Calculated properties

compound & symmetry & case & measured & functional & volume [Å³ per atom] \\
\hline
Mg3S2Se & P3m1 & at 3 GPa & - & PET-MAD-S 1.6 (machine-learned potential) & 22.7 \\
alpha-cristobalite GeO2 & P41212 & +0.5% uniaxial strain along [110] & unstrained GeO2 (P42/mnm): volume 9.26 Å³/atom (diffraction) & DFT-PBEsol & 14.9 \\